First-principles data

CdMn2O4 (space group #88)
functional: r2SCAN+U
maximum atomic magnetic moment μ_max: 3.38 μB
magnetization: 1.11 T
energy advantage of parallel spin alignment over the best alternative arrangement: 3.8 meV per magnetic atom

BaNiO2 (space group Cmcm)
functional: GGA-PBE
magnetization M: 0.00 μB/atom

Y3Si2O6Cl5 (space group #12)
functional: r2SCAN meta-GGA
average volume per atom: 19.4 Å³ per atom
experiment: volume = 19.24 Å³/atom (diffraction)

VOF (space group #29)
functional: GGA-PBE
magnetization M: 0.67 μB/atom